formula  symmetry  system  theory  remark  result  experiment
Al2InP3  P3m1  -  DFT (PBEsol)  -  formation enthalpy -0.43 eV/atom  -
PbSiGe2  Cm  -  PET-OMat-S (machine-learned potential)  without LO-TO splitting  maximum zone-center phonon frequency (no LO-TO splitting) 411 cm^-1  -
Cu2GaInO4  C2/m  uniaxial [001] strain of +2%  LAK  doubtful  hole eff. mass (directional harmonic avg.) 2.663 m_e  -
AlGa2InSb4  R3m  -1.5% biaxial strain parallel to (0001)  DFT (PBEsol)  -  volume 29.6 A^3/atom  -
NbTaW2  P4mm  -  DFT (PBEsol)  -  elastic modulus C13 177.2 GPa; elastic modulus C33 384.8 GPa; elastic modulus C44 97.04 GPa; free-carrier plasma energy averaged over all directions 7.731 eV; bare in-plane plasma frequency ωp,ab 7.894 eV; c-axis Drude plasma frequency 7.393 eV  -
HgY  Pm-3m  -  DFT (PBEsol)  -  DOS near EF (about ±0.2 eV) 1.054 states/eV per atom; Fermi-surface average of vF 3.596 10⁵ m/s; free-carrier plasma energy averaged over all directions 4.523 eV; product of resistivity and electron mean free path, averaged over directions 11.85 10⁻¹⁶ Ω m²  -
NiSi2Zr  Pmn21  -1.5% equibiaxial strain in (010), other strain components zero  DFT (PBEsol)  -  average nearest-neighbor distance 2.418 Å; shortest Ni–neighbor distance in the first coordination shell 2.325 Å; maximum first-shell Ni–neighbour separation r_max 2.569 Å  -
ZrTiO4 (zirconium titanate)  P21/m  -  GLLB-SC  doubtful: the cell's symmetry or starting geometry may have kept it from a lower structure  hole eff. mass (directional harmonic avg.) 2.601 m_e  -
TaN  P63mc  -  DFT-LDA  -  volume 12.5 A^3/atom  TaN (P6/mmm): volume = 11.31 Å³/atom (diffraction)
F8InLiNi2  I422  -  DFT (PBE)  -  volume 11.5 A^3/atom  -
Cd4HgTe5  Imm2  -  DFT (r2SCAN)  -  computed direct band gap 0.762 eV  Cd4HgTe5 (alloy, F-43m): band gap = 1.05 eV (300 K, optical transmission)
zinc blende ZnSe  -  -4.5% biaxial strain parallel to (001)  DFT-LDA  -  volume 20.9 A^3/atom  unstrained ZnSe (F-43m): volume = 22.55 Å³/atom (diffraction)
wurtzite BeO  P63mc  +0.5% biaxial strain in the (0001) plane  DFT-LDA  -  computed Eg 7.93 eV  unstrained BeO (wurtzite, P63mc): band gap = 10.6 eV
Cd4S2SeTe  Amm2  -  Stillinger-Weber (force field)  -  modulus of rigidity (Hill average) 31.29 GPa; Young's modulus (Voigt–Reuss–Hill average) 78.70 GPa; maximum zone-centre vibrational frequency of the computational cell 356.4 cm^-1; energy relative to the Pm ordering with 46% unlike pairs 10.95 meV per atom; VRH Poisson's ratio 0.257; longitudinal sound velocity vl (polycrystalline) 4.210 km s⁻¹  -
B2Ga3N5  I-4m2  -  PBE0  -  computed Eg 5.03 eV  -
Bi2O2Se (bismuth oxyselenide)  I4/mmm  shear strain of +3% between the [100] and [001] directions  hybrid DFT (HSE06)  -  computed Eg 1.01 eV  -
O6SeTe  P6/mmm  -  PET-OMAD-S (machine-learned potential)  -  volume 14.1 A^3/atom  -
ZrGeO4  I-4m2  -  DFT (PBE)  -  formation enthalpy -2.44 eV/atom  -
Rb2NiTe2  Immm  +1.5% shear strain between [100] and [010]  r²SCAN+rVV10  -  total energy per atom referenced to zero strain 0.477 meV per atom; tangential stress 0.307 GPa  -
GaN6Sc5  Amm2  -1.5% biaxial strain parallel to (001)  DFT (r2SCAN)  -  unit-cell parameter a 4.429 Å; unit-cell edge length b 3.587 Å; c 19.48 Å; crystallographic density Dx 4.061 g/cm³; average nearest-neighbor distance 2.095 Å; shortest Sc–neighbor distance in the first coordination shell 2.068 Å  -
cubic perovskite lead hafnate  -  -  DFT (PBE)  doubtful  hole eff. mass (directional harmonic avg.) 1.677 m_e  -
BaHfO6SrZr  F-43m  +2% equibiaxial strain in (001), other strain components zero  SevenNet-l3i5 (machine-learned potential)  -  total energy per atom referenced to zero strain 13.55 meV per atom; avg. in-plane stress (+ = tension) 6.969 GPa  -
FeO2Zn  P4/mmm  -  PET-OMat-S (machine-learned potential)  -  lowest Γ-point phonon frequency excluding acoustic modes (imaginary reported as negative) -300.6 cm^-1  -
BaO6Ru2Sr  Imm2  -  MACE-MPA-0 (machine-learned potential)  -  lowest Γ-point phonon frequency excluding acoustic modes (imaginary reported as negative) -30.83 cm^-1  -